AM05 gives Ti4CdAlC2 [P-6m2] (-0.8% biaxial strain in the (10-10) plane) a calculated E_g of 0.0 eV.
B3LYP predicts that In2AlAs3 [P3m1, no. 156] (-2.4% uniaxial strain along [11-20]) has a calculated E_g of 1.2 eV.
LDA predicts that GaAlN2 [P3m1, no. 156] has a calculated E_g of 3.0 eV.
HSE06@PBE gives HfNF [P-1, no. 2] (+1% biaxial strain in the (001) plane) a calculated E_g of 4.2 eV.
PBE+D3 gives SeO2 (selenious anhydride) [Pmc21, no. 26] a calculated E_g of 3.5 eV.
HSE06@PBE predicts that pyrochlore indium digermanate (+1.2% biaxial strain in the (001) plane) has a calculated E_g of 2.8 eV. Experiment gives unstrained In2Ge2O7 (C2/m) a band gap of 4.43 eV.
PBEsol predicts that KLaZr2O6 [I-42m] (-3.6% biaxial strain in the (001) plane, other dimensions held) has a calculated E_g of 4.0 eV.
WC gives PbSiS3 [R3c, no. 161] a calculated E_g of 1.3 eV.
PBE+D4 gives InGa3Se3S [P3m1, no. 156] a calculated E_g of 0.6 eV.
PBE predicts that HfGe2SiO8 [P2] has a calculated E_g of 2.8 eV.
PBEsol predicts that a 2D sheet of BiInSe2Te (-0.5% biaxial strain in its plane) has a calculated E_g of 0.8 eV.
PBE predicts that a 2D sheet of WO2 (tungsten(IV) oxide) has a calculated E_g of 1.4 eV.
vdW-DF-C09 gives Al4Te2SeS [P3m1, no. 156] (on the lattice of Ga4Te2SeS) a calculated E_g of 0.7 eV.
PW91 predicts that ScVSi2 [Pmn21, no. 31] (+1% biaxial strain in the (001) plane) has a calculated E_g of 0.0 eV.
PBEsol gives Al6PAs3Sb2 [P3m1, no. 156] a calculated E_g of 0.3 eV.
revPBE predicts that Co2Ni2GeSi3 [Pm] has a calculated E_g of 0.0 eV.
HSEsol gives MnI2 [C2/m] a calculated E_g of 3.3 eV. In experiments on MnI2 (P-3m1), the band gap is 4.4 eV (film, 1 layer, scanning tunnelling microscopy and spectroscopy).
HSE06 gives Hf2ZrVO8 [Cmmm, no. 65] (-3.6% biaxial strain in the (001) plane, other dimensions held) a calculated E_g of 2.7 eV.
PBEsol gives MgCdZn6O8 [Cm] (+1% biaxial strain in the (001) plane, other dimensions held) a calculated E_g of 0.7 eV.
SCAN predicts that TaNbC [P-3m1, no. 164] has a calculated E_g of 0.0 eV.
PBEsol predicts that Ni3Ag3Sn2 [P4mm, no. 99] (at 6 GPa) has a calculated E_g of 0.0 eV.
HSE06@PBE predicts that a 2D sheet of CaCdCl4 has a calculated E_g of 5.4 eV.
PBE predicts that PdNi3 [P4/mmm, no. 123] has a calculated E_g of 0.0 eV.
PBE gives Ba3HfTi2O9 [P4/mmm, no. 123] (+2% uniaxial strain along [001], other dimensions held) a calculated E_g of 1.7 eV.
PBE predicts that RuSi (ruthenium monosilicide) [P213, no. 198] (on the lattice of CoSi) has a calculated E_g of 0.2 eV.
rVV10 predicts that InHgB2C2 [P-3m1, no. 164] has a calculated E_g of 0.0 eV.
r2SCAN gives AgCuBr2 [R-3m] (on the lattice of AgCuCl2) a calculated E_g of 0.9 eV.
r2SCAN+D3(BJ)-ATM predicts that Ta2SbAsO10 [Pm, no. 6] (at 10 GPa) has a calculated E_g of 0.5 eV.
GW (G0W0@PBE) gives Pb2HfTiO6 [Fm-3m, no. 225] (+2.25% biaxial strain in the (001) plane) a calculated E_g of 2.5 eV.
PBE gives monoclinic hafnium dioxide [P21/c, no. 14] (at 7.5 GPa) a calculated E_g of 4.4 eV. In the lab, HfO2 (monoclinic, P21/c) at ambient pressure shows a band gap of 5.7 eV.
revPBE predicts that Sc2YN3 [I4/mmm] (remark: doubtful: so small a gap may close between the k-points) has a calculated E_g of 0.0 eV.
PBE predicts that Nb2Se5 [Cmmm, no. 65] has a calculated E_g of 0.0 eV.